DFT results

When ordered Ta0.5Nb1.5PtSi2 (Cm, No. 8) is calculated with r2SCAN+rVV10, the electronic DOS in a window of about ±0.2 eV centered on the Fermi energy is 0.322 states/eV per atom.

We ran r²SCAN on Nb4Ta5 (I4/mmm, No. 139) (+1.5% [001] uniaxial strain) and found that its mean transverse strain ε_trans is -0.513 %.

We ran rigid-ion Morse (force field) on Ba2O4Ti (I4/mmm, No. 139) and found that its mean atomic volume is 15 Å3/atom. Measurements on Ba2O4Ti (P21/c) find a volume of 17.65 Å³/atom (diffraction).

We ran GW (G0W0 from HSE06) on B4CCl6O (R3m, No. 160) (at 0.5 gigapascals) and found that its calculated direct band gap is 7.298 eV.

When Al3CeNi2 (P6/mmm, No. 191) is calculated with GGA-PBEsol, the electronic DOS in a window of about ±0.2 eV centered on the Fermi energy is 0.939 states/eV per atom.

When CdO (Fm-3m) (+1.6% biaxial strain in the (001) plane) is calculated with HSE (remark: doubtful), the calculated direct band gap is 2.037 eV. Experimentally, CdO (Fm-3m) has a smallest direct gap of 2.26 eV (polycrystal, optical, degenerate n-type, annealed at 900 C, Burstein shifted, photocurrent spectroscopy).

We ran rev-vdW-DF2 on HfTe6Ti2 (P-31m, No. 162) ((0001) biaxial strain, ε = +2.4%) and found that its strain energy Es is 8.031 meV/atom and its mean biaxial stress (tension positive) is 2.037 GPa.

We ran r2SCAN+rVV10 on ScSiSe3 (Cmc21) and found that its calculated band gap is 0.0 eV.

When C4Ca3MgN8 (R-3m, No. 166) is calculated with PET-MAD-S 1.6 (machine-learned potential), the lowest zone-center optical phonon frequency (negative if imaginary) is 99.39 cm⁻¹.

We ran r²SCAN on SeTi (Pnma, No. 62) (+1.6% [001] uniaxial strain, lateral dimensions fixed) and found that its electronic DOS in a window of about ±0.2 eV centered on the Fermi energy is 0.529 states/eV per atom, its strain energy Es is 2.080 meV/atom and its σ_uniaxial (tensile > 0) is 2.643 GPa.

We ran HSE on C3GeSi7Sn (Cm, No. 8) and found that its electronic DOS in a window of about ±0.4 eV centered on the Fermi energy is 0.127 states/eV per atom.

When CMg2 (Fm-3m, No. 225) (+1% [111] uniaxial strain) is calculated with PBEsol+D3(BJ), the mean atomic volume is 13 Å3/atom.

When ordered GaTe0.25Se0.75 (Cm, No. 8) is calculated with r2SCAN+D3(BJ), the direction-averaged hole mass mh (harmonic mean) is 0.313 m0 and the ΔE vs. Pm order is -2.862 meV/atom.

When PdPtZr10 (C2/m, No. 12) is calculated with HSE, the calculated band gap is 0.0 eV.

When CdPb2SnTe4 (Imma, No. 74) (Imma-ordered, unlike-pair fraction 62%) is calculated with BEEF-vdW, the calculated band gap is 0.0 eV.

We ran r2SCAN+D3(BJ)-ATM on C12H12F4CuN2 (P-1) and found that its maximum local spin moment is 0.743 μB.

When Ga2Mn2Yb (I4/mmm, No. 139) is calculated with MACE-MPA-0 (machine-learned potential) (remark: not the ground state), the elastic modulus C11 is 68.06 GPa, the elastic modulus C12 is 69.88 GPa, the elastic modulus C13 is 47.93 GPa, the elastic modulus C33 is 92.86 GPa and the elastic modulus C44 is 45.28 GPa.

When Ca2NbO6Ru (C2/m, No. 12) is calculated with GGA-PBEsol, the electronic DOS in a window of about ±0.2 eV centered on the Fermi energy is 0.386 states/eV per atom, the spin polarisation in the vicinity of the Fermi level is -91.72 % and the maximum local spin moment is 0.759 μB.

We ran SevenNet-l3i5 (machine-learned potential) on Cu3Au-type Pt3Zr and found that its bulk modulus B is 221 GPa.

When Cr10ReW (P-1, No. 2) is calculated with HSEsol, the electronic DOS in a window of about ±0.4 eV centered on the Fermi energy is 0.490 states/eV per atom.

When B3In2N5 (I-4m2, No. 119) (at 2 gigapascals) is calculated with r²SCAN (remark: doubtful), the direction-averaged hole mass mh (harmonic mean) is 0.512 m0.

We ran GGA-PBEsol on ordered BaSn0.25Ge0.75O3 (P1, No. 1) ((001) biaxial strain, ε = -1%) and found that its strain energy Es is 1.280 meV/atom and its mean biaxial stress (tension positive) is -1.134 GPa.

We ran rev-vdW-DF2 on V4SeTe7 (P3m1) and found that its total magnetic moment per atom is 0.3 μ_B/atom.

We ran AM05 on FeO4Rb2 (Cmcm, No. 63) (AFM, alternating (001) planes) and found that its mean atomic volume is 20 Å3/atom.

We ran MACE-MPA-0 (machine-learned potential) on CoMoNb2 (P4/mmm, No. 123) and found that its bulk modulus B is 205 GPa.

When ordered Ba2CaSn0.5Ge0.5Te4 (C2/m, No. 12) is calculated with HSE, the calculated direct band gap is 2.187 eV.

When Br6SnZr (C2/m, No. 12) is calculated with r2SCAN+D3(BJ), the mean atomic volume is 33 Å3/atom.

When Cs2H5In (P4/mmm, No. 123) is calculated with r²SCAN, the formation energy is -0.2 eV per atom.

When MoReS6Sn (P3m1, No. 156) is calculated with LDA, the total magnetic moment per atom is 0.1 μ_B/atom.

We ran rMS-RPBEl on Au3BiGaSb (P21/m, No. 11) and found that its calculated band gap is 0.0 eV.

When In4GaN5 (I4/m) (+1.6% uniaxial strain along [100], other dimensions held) is calculated with HSE, the nearest-neighbor distance averaged over all atoms is 2.225 Å, the shortest N–neighbor distance in the first coordination shell is 2.162 Å and the maximum first-shell bond length around nitrogen is 2.444 Å.

We ran MEAM (force field) on CoMn3Ni4 (P4/mmm, No. 123) ((001) biaxial strain, ε = +3%) and found that its mean atomic volume is 12 Å3/atom.